DFT results

According to rev-vdW-DF2, h-BN (-1.2% strain applied along the [1-100] axis) has a volume of 8.8 Å^3/atom. In experiments on unstrained BN (P63/mmc), the volume is 9.04 Å³/atom (diffraction).

At the r2SCAN+rVV10 level, ordered Sn0.5Si1.5O3 (R3) (R3 chemical order, 46% hetero-pairs) shows a volume of 12.7 Å^3/atom.

According to rev-vdW-DF2, Br (Cmce) has a volume of 30.8 Å^3/atom. In experiments on it, the volume is 32.57 Å³/atom (123 K, diffraction).

At the r²SCAN level, CuNa2S4Sb (Amm2) shows a volume of 25.1 Å^3/atom.

According to HSE06, Cu2HgS2SeSiTe (P1) (-1.5% isotropic strain within the (001) plane) has a volume of 22.1 Å^3/atom.

At the PET-MAD-S 1.6 (machine-learned potential) level, Cs2LiRhF6 (P-3m1) (+2% uniaxial strain along [11-20]) shows a volume of 17.4 Å^3/atom.

According to r2SCAN+D3(BJ), As4Te3 (R-3m) has a volume of 25.5 Å^3/atom.

According to r²SCAN, BaPRb (F-43m) has a volume of 39.3 Å^3/atom.

According to PET-OMat-S+D3(BJ) (machine-learned potential), CuHgNaS4Si (I-4) has a volume of 21.1 Å^3/atom.

At the MACE-MPA-0 (machine-learned potential) level, Ca3GaZn2 (P-3m1) (+0.5% isotropic strain within the (10-10) plane) shows a volume of 25.1 Å^3/atom.

At the optPBE-vdW level, K2LiBi (Cmcm) shows a volume of 37.5 Å^3/atom.

At the r2SCAN+D3(BJ) level, ordered Nb2MoSi1.5Ge0.5 (Immm) shows a volume of 15.3 Å^3/atom.

According to r²SCAN, Ir3Sn7 (Im-3m) has a volume of 21.0 Å^3/atom. In the lab, Ir3Sn7 (Im-3m) shows a volume of 20.45 Å³/atom (diffraction).

According to r²SCAN, Ge4PtZr (P2/m) (remark: doubtful: it relaxed to a cell whose proportions differ from the given one's by over 8%) has a volume of 19.1 Å^3/atom.

At the r²SCAN level, O4Pb2Ti (I4/mmm) (under an applied pressure of 6 GPa) shows a volume of 13.5 Å^3/atom.

At the PET-OMat-S (machine-learned potential) level, Mg2Zn2S2TeSe (Pm) shows a volume of 24.9 Å^3/atom.

At the r²SCAN level, Ni2In3 (P-3m1) shows a volume of 17.6 Å^3/atom. In the lab, Ni2In3 (P-3m1) shows a volume of 17.65 Å³/atom (diffraction).

According to Vashishta (force field), O2Si (Ama2) (under an applied pressure of 4 GPa) has a volume of 12.9 Å^3/atom. Measurements on O2Si (P3221) at ambient pressure find a volume of 13.03 Å³/atom (diffraction).

At the r²SCAN level, CoIrSi2V2 (P-4m2) (-2% strain applied along the [110] axis) shows a volume of 14.2 Å^3/atom.

According to r²SCAN, Au2Ga7Sc (I4/mmm) has a volume of 18.2 Å^3/atom.

According to HSE06, CsCl-type BrCs (Pm-3m) (-1.6% isotropic strain within the (110) plane) has a volume of 40.6 Å^3/atom.

According to GGA-PBEsol, Ge2IrNi (P2_1/c) (-1.5% isotropic strain within the (001) plane) has a volume of 14.1 Å^3/atom.

According to r²SCAN, A-type Lu2O3 has a volume of 12.8 Å^3/atom. In experiments on Lu2O3 (I213), the volume is 14.02 Å³/atom (diffraction).

At the r²SCAN level, Cu7Pt5 (Cm) (+3% isotropic strain within the (001) plane) shows a volume of 13.4 Å^3/atom.

At the GGA-PBEsol level, Heusler TiNi2Ga (Fm-3m) shows a volume of 12.3 Å^3/atom. As measured, TiNi2Ga (Fm-3m) has a volume of 12.71 Å³/atom (diffraction).

At the PET-OMat-S (machine-learned potential) level, BrCa2H3 (P-3m1) (+0.8% strain applied along the [0001] axis) shows a volume of 15.4 Å^3/atom.

According to HSE06, SrZrBiSbO8 (Cm) has a volume of 13.7 Å^3/atom.

According to r²SCAN, NiSi3Ta2 (Fmmm) has a volume of 14.2 Å^3/atom.

At the r²SCAN level, Pt3Ru (P4/nmm) (under an applied pressure of 5 GPa) shows a volume of 14.6 Å^3/atom.

According to GGA-PBEsol, Pb3Nb2ZrO9 (P-3m1) has a volume of 13.5 Å^3/atom.

According to GGA-PBEsol, ordered CaBiO2I0.25Br0.75 (Cm) has a volume of 19.8 Å^3/atom.

According to r²SCAN, Ge3Pb (P-4m2) (+0.5% isotropic strain within the (110) plane) has a volume of 27.2 Å^3/atom.